{"formula": "InScAlN3", "sg": "Cm", "xc": "GGA-PBE", "density [g/cm³]": 4.659, "mean distance to the nearest neighbour [Å]": 2.000, "lattice constant a [Å]": 12.40, "lattice constant b [Å]": 3.391, "lattice constant c [Å]": 7.958, "β of the conventional cell [°]": 103.0}
{"formula": "In2BAs3", "sg": "P3m1", "xc": "GGA-PBE", "density [g/cm³]": 5.303, "mean distance to the nearest neighbour [Å]": 2.387, "lattice constant a [Å]": 4.067, "lattice constant c [Å]": 10.17, "mean distance from the In site to its 4 nearest neighbours [Å]": 2.607}
{"formula": "Ga4O", "sg": "P-43m", "xc": "rev-vdW-DF2", "density [g/cm³]": 5.476, "mean distance to the nearest neighbour [Å]": 2.033, "lattice constant a [Å]": 4.472, "mean distance from the O site to its 4 nearest neighbours [Å]": 2.033}
{"formula": "ordered Sc0.5Al0.5N", "sg": "P3m1", "xc": "GGA-PBE", "density [g/cm³]": 3.309, "mean distance to the nearest neighbour [Å]": 1.965, "lattice constant a [Å]": 3.322, "lattice constant c [Å]": 10.49, "mean distance from the Sc site to its 4 nearest neighbours [Å]": 2.066}
{"formula": "ZrVN", "sg": "Pmn21", "xc": "GGA-PBE", "density [g/cm³]": 6.542, "mean distance to the nearest neighbour [Å]": 2.098, "lattice constant a [Å]": 3.054, "lattice constant b [Å]": 5.282, "lattice constant c [Å]": 4.915, "mean distance from the V site to its 3 nearest neighbours [Å]": 2.042}
{"formula": "Sb8Te9", "sg": "R-3m", "xc": "PBE+D3(BJ)", "density [g/cm³]": 6.616, "mean distance to the nearest neighbour [Å]": 3.020, "lattice constant a [Å]": 4.286, "lattice constant c [Å]": 100.5, "mean distance from the Sb site to its first shell of neighbours [Å]": 3.056, "experimental value": "a = 4.274, c = 102.69 Å (293 K, diffraction)"}
{"formula": "TaWN2", "sg": "Imm2", "xc": "GGA-PBE", "density [g/cm³]": 15.32, "mean distance to the nearest neighbour [Å]": 2.207, "lattice constant a [Å]": 2.924, "lattice constant b [Å]": 5.777, "lattice constant c [Å]": 5.041, "mean distance from the W site to its 6 nearest neighbours [Å]": 2.221}
{"formula": "Sc2AlGaO6", "sg": "R3", "xc": "GGA-PBEsol", "density [g/cm³]": 4.544, "mean distance to the nearest neighbour [Å]": 1.945, "lattice constant a [Å]": 5.103, "lattice constant c [Å]": 13.74, "mean distance from the Sc site to its 6 nearest neighbours [Å]": 2.118}
{"formula": "Nb2Si3C3Sn2", "sg": "R3m", "xc": "DFT-LDA", "density [g/cm³]": 6.018, "mean distance to the nearest neighbour [Å]": 2.127, "lattice constant a [Å]": 3.124, "lattice constant c [Å]": 53.25, "mean distance from the Nb site to its first shell of neighbours [Å]": 2.920}
{"formula": "WCr2B3", "sg": "Cmcm", "xc": "GGA-PBEsol", "density [g/cm³]": 9.907, "mean distance to the nearest neighbour [Å]": 1.985, "lattice constant a [Å]": 3.016, "lattice constant b [Å]": 8.029, "lattice constant c [Å]": 8.868}
{"formula": "In2GaSb3", "sg": "Imm2", "xc": "GGA-PBEsol", "density [g/cm³]": 5.660, "mean distance to the nearest neighbour [Å]": 2.708, "lattice constant a [Å]": 4.512, "lattice constant b [Å]": 13.54, "lattice constant c [Å]": 6.385, "mean distance from the Sb site to its 4 nearest neighbours [Å]": 2.766}
{"formula": "NiCr2O4", "sg": "Fd-3m", "case": "uniaxially strained by -1.5% along [001]", "xc": "GGA-PBEsol", "density [g/cm³]": 5.439, "mean distance to the nearest neighbour [Å]": 1.948, "shortest distance from Cr to its first shell of neighbours [Å]": 1.958, "longest distance from Cr to its first shell of neighbours [Å]": 1.964, "mean transverse strain [%]": 0.644, "experimental value": "unstrained NiCr2O4 (spinel, Fd-3m): density 5.27 g/cm³"}